DFT results

With r2SCAN meta-GGA, we obtain for PtSrO$_{3}$ (Cmcm) (temperature: 300) a lattice contribution to the thermal conductivity at 300 K, maximized over direction (Boltzmann equation, r2SCAN functional) of 49.73 W/mK, an isotopically pure average lattice thermal conductivity at 300 K (r2SCAN, BTE) of 28.91 W/mK, a fractional four-phonon contribution to the inverse lifetime of heat-carrying phonons at 300 K from Boltzmann transport theory at the r2SCAN level of 4.8 %, a phonon mean free path at 50% cumulative lattice thermal conductivity at 300 K (BTE, r2SCAN) of 56.4 nm, a κ$_{ph}$,a (300 K, r2SCAN BTE) of 49.73 W/mK and a b-axis lattice thermal conductivity at 300 K from the Boltzmann transport equation with r2SCAN of 13.44 W/mK. Calculations on Ta$_{2}$O$_{3}$F$_{3}$ (R$\bar{3}$m) (element: Ta) with r2SCAN, with a core hole yield an average Ta 4f7/2 binding energy (core-hole method) of 24.93 eV and a maximum Ta 4f7/2 BE difference between sites of 0.00 eV. Calculations on HfPo$_{2}$Te$_{3}$ (Cmcm) with vdW-DF-cx yield a magnetic moment per atom of 0.00 μ_B/atom. Calculations on MoVTi$_{2}$C$_{4}$ (P6$_{3}$/mmc) with anisotropic Eliashberg theory in r2SCAN yield a r2SCAN superconducting critical temperature from the anisotropic Eliashberg equations of 0.8 K. With phonons alone in PBEsol, at 300 K, we obtain for Zn$_{2}$Cu$_{3}$Ni (P4/mmm) an electron MFP at 300 K of 27.8 nm. With r2SCAN meta-GGA, we obtain for Bi$_{2}$CaO$_{6}$ (P$\bar{3}$1m) a magnetic moment per atom of 0.00 μ_B/atom. Calculations on Mg13Se7S6 (R-3) with r2SCAN meta-GGA yield a V/N of 19.1 Å3/atom. Calculations on TlSbO$_{2}$ (Cc) with r2SCAN meta-GGA yield a rigidity modulus of 6 GPa and an elastic modulus of 16 GPa. Calculations on HfMo6S8 (P-1) with r2SCAN meta-GGA yield a V/N of 19.1 Å3/atom. Calculations on the (11$\bar{2}$4) surface of Sc$_{2}$B$_{2}$S (P$\bar{6}$m2) with r2SCAN meta-GGA yield a surface formation energy of 1.58 J/m². Calculations on Pd$_{3}$Mg$_{3}$Li$_{3}$Si$_{2}$P (Imm2) with r2SCAN meta-GGA yield a rigidity modulus of 37 GPa and an elastic modulus of 97 GPa. Calculations on WSrSiN$_{4}$ (P6$_{3}$) (temperature: 300) with r2SCAN meta-GGA yield a κ$_{lat}$ along the highest-conductivity axis (T = 300 K, r²SCAN) of 1.97 W/mK, an isotopically pure average lattice thermal conductivity at 300 K (r2SCAN, BTE) of 1.59 W/mK, a fractional four-phonon contribution to the inverse lifetime of heat-carrying phonons at 300 K from Boltzmann transport theory at the r2SCAN level of 12.8 %, a phonon mean free path at 50% cumulative lattice thermal conductivity at 300 K (BTE, r2SCAN) of 12.9 nm, a κ$_{ph}$,a (300 K, r2SCAN BTE) of 1.38 W/mK and a b-axis lattice thermal conductivity at 300 K from the Boltzmann transport equation with r2SCAN of 1.38 W/mK. With HSE06 hybrid DFT, we obtain for ReSeS (P-1) a calculated band gap of 1.02 eV. Measurements on ReSeS (alloy, P-1) find an optical gap of 1.39 eV (exciton peak in optical absorption). With r2SCAN+rVV10, we obtain for Bi$_{2}$Ca$_{3}$Te$_{6}$ (P2/m) a rigidity modulus of 20 GPa and an elastic modulus of 50 GPa. With r2SCAN meta-GGA, we obtain for Ga$_{2}$ZnSiN$_{4}$ (Pmn2$_{1}$) (temperature: 300) a lattice contribution to the thermal conductivity at 300 K, maximized over direction (Boltzmann equation, r2SCAN functional) of 74.42 W/mK, an isotopically pure average lattice thermal conductivity at 300 K (r2SCAN, BTE) of 75.65 W/mK, a fractional four-phonon contribution to the inverse lifetime of heat-carrying phonons at 300 K from Boltzmann transport theory at the r2SCAN level of 3.0 %, a phonon mean free path at 50% cumulative lattice thermal conductivity at 300 K (BTE, r2SCAN) of 650.7 nm, a κ$_{ph}$,a (300 K, r2SCAN BTE) of 72.02 W/mK and a b-axis lattice thermal conductivity at 300 K from the Boltzmann transport equation with r2SCAN of 67.02 W/mK. With HSE06 hybrid DFT, we obtain for BeLiSb (R3m) an assured m*$_{DOS}$,e (HSE06) of 2.47 m₀, a HSE06 minimum same-k energy spacing from the lowest conduction band to the next near the conduction band minimum (up to 5 eV) of 0.09 eV and a HSE06 limited electron DOS mass of 2.22 m₀. With Boltzmann equation in PET-MAD, on a structure that the potential relaxed and DFT didn't, we obtain for MgSe (magnesium selenide) (Fm$\bar{3}$m) (temperature: 300) a ratio of coherences' conductivity κ$_{C}$ to total lattice thermal conductivity at 300 K (Boltzmann equation, machine-learned force field) of 1.07 %, a relative contribution of four-phonon processes to the scattering of heat-carrying modes at 300 K, from the Boltzmann transport equation with a machine-learned potential of 16.6 %, a Λ at κ$_{cum}$/κ$_{L}$ = 0.5 (MLP-based phonon BTE, 300 K) of 75.6 nm, a MLIP lattice thermal conductivity in the a direction at 300 K from the phonon BTE of 10.34 W/mK, a lattice thermal conductivity along the b axis at 300 K from the Boltzmann transport equation with a machine-learning potential of 10.34 W/mK and a lattice contribution to the c-axis thermal conductivity at 300 K from Boltzmann transport theory with a machine learning potential (MLP) of 10.34 W/mK. With optB86b-vdW, we obtain for WNbO$_{4}$ (I4$_{1}$md) a calculated band gap of 0.00 eV. Calculations on wurtzite ZnO (P63mc) with fully quasi-harmonic phonons in HSE06 (with r2SCAN's k-mesh correction) yield an α$_{V}$/3 (300 K, full QHA, HSE06) of 4.9 ppm/K. Measurements on it find a linear thermal expansion coefficient of 3 10⁻⁶/K (ceramic, 298 K, 0.5% porosity). Calculations on Al$_{3}$Si$_{9}$O$_{3}$N$_{13}$ (P6$_{3}$/m) with DD-r2SCANH yield an E$_{g}$^dir − E$_{g}$ (DD-r2SCANH) of 0.00 eV. With r2SCAN+rVV10, we obtain for Ti$_{2}$N$_{2}$ICl (Pmma) a rigidity modulus of 18 GPa and an elastic modulus of 45 GPa. Calculations on GaAsSe (R$\bar{3}$m) with r2SCAN+rVV10 yield a rigidity modulus of 20 GPa and an elastic modulus of 48 GPa. Calculations on MnCoTl$_{2}$O$_{6}$ (P2$_{1}$/c) with r2SCAN+U, without spin-orbit coupling, over all directions yield an electron effective mass of 0.30 m₀. With r2SCAN meta-GGA, we obtain for CaAuAl (Pnma) a calculated band gap of 0.00 eV.